Compound  Space group  Case  Theory  Remark  E_vac − E_CBM [eV]  measured
α-germanium selenide  No. 62  sheet, 1L  HSE06 hybrid DFT  -  3.2  GeSe (Pnma): electron affinity = 4.27 eV (ionisation energy less the band gap)
pyrite-type ruthenium disulfide(001)  -  slab thickness = 8.4 Å  r2SCAN meta-GGA  -  4.1  -
HfZrP2I2  -  sheet  HSE06@PBE  doubtful: the step to a band edge, which was taken from another method's bands, may not hold here  3.9  -
Pb2SSe(11-20)  No. 166  slab thickness = 4.3 Å  GGA-PBE  -  3.1  -
magnesium titanate (MgTiO3)  -  (0001) film, ca. 9 Å thick, outermost titanium exchanged for silicon  HSE06 hybrid DFT  -  3.3  -
Ga6Te3SeS2  -  neutral Te_S in a sheet, 36-atom supercell  PW91  doubtful  3.9  -
GeSi3(11-20)  No. 156  H-terminated 3.9 Å slab  GGA-PBEsol  -  2.8  -
Ga3PAs2(010)  No. 44  slab thickness = 12.0 Å  HSE06@PBE  -  3.7  -
InSbSTe2  No. 160  sheet, number of layers: 2  PBE+D3  doubtful  4.8  -
Ag2HgSiTe4  I-42m  (100) surface, 15.5 Å film  vdW-DF-cx  -  4.5  -
CrTiBr6  -  sheet  GGA-PBEsol  -  4.9  -
Pb3S2Se(110)  No. 139  slab thickness = 6.0 Å  PBE0@PBE  -  2.4  -
CuPt-ordered InGaAs2(11-20)  -  slab thickness = 4.2 Å  r2SCAN+D3(BJ)  -  3.5  -
Pb2SeTe(001)  No. 2  slab thickness = 21.8 Å  GGA-PBEsol  -  3.7  -
CdNaSb(010)  No. 62  slab thickness = 9.4 Å  GGA-PBEsol  -  3.4  -
GeSb2Se2Te2  -  neutral Ge vacancy in a sheet, 28-atom cell  HSE06@PBE  doubtful  4.9  -
MgZn3O4  R-3m  (11-20) surface, 6.1 Å film  GGA-PBE  -  4.6  -
MgCuO3  R-3  (0001) surface, 9.1 Å film  r2SCAN meta-GGA  -  7.5  -
boron nitride (BN)  No. 42  sheet, number of layers: 5  HSE06@PBE  -  1.1  BN (cubic, F-43m): electron affinity = -0.3 eV
WSeTe  -  sheet  GGA-PBEsol  doubtful  3.9  -
tantalum pentoxide (Ta2O5)  No. 65  (010)-oriented surface, slab thickness = 6.5 Å  GGA-PBEsol  -  3.8  Ta2O5 (phase not stated): electron affinity = 3.3 eV
MoSTe  No. 160  sheet, 1L  RPBE  doubtful  3.2  -
antifluorite potassium sulfide(111)  -  slab thickness = 12.9 Å  r2SCAN meta-GGA  -  0.8  -
Be3MgO4(010)  No. 8  slab thickness = 4.3 Å  GGA-PBE  -  2.2  -
monoclinic AlGaO3(001)  -  slab thickness = 11.1 Å  HSE06@PBE  -  4.3  -
Al3GaO6(11-20)  No. 148  slab thickness = 7.3 Å  HSE06 hybrid DFT  -  4.0  -
GeSiO4(001)  No. 4  slab thickness = 21.1 Å  GGA-PBEsol  -  5.3  -
barium orthotitanate (Ba2TiO4)  No. 139  (001)-oriented surface, slab thickness = 6.7 Å  GGA-PBE  -  1.4  -
Sn3STe2  P-3m1  (10-10) surface, 7.5 Å film  GGA-PBEsol  -  4.4  -
Bi2MnTe4  No. 166  sheet, 1L  DFT-LDA  -  4.2  -
β-zinc pyrovanadate(110)  -  slab thickness = 10.1 Å  GGA-PBEsol  -  5.3  -
Si3GeSn2(100)  No. 44  H-terminated 4.2 Å slab  RPBE  -  3.4  -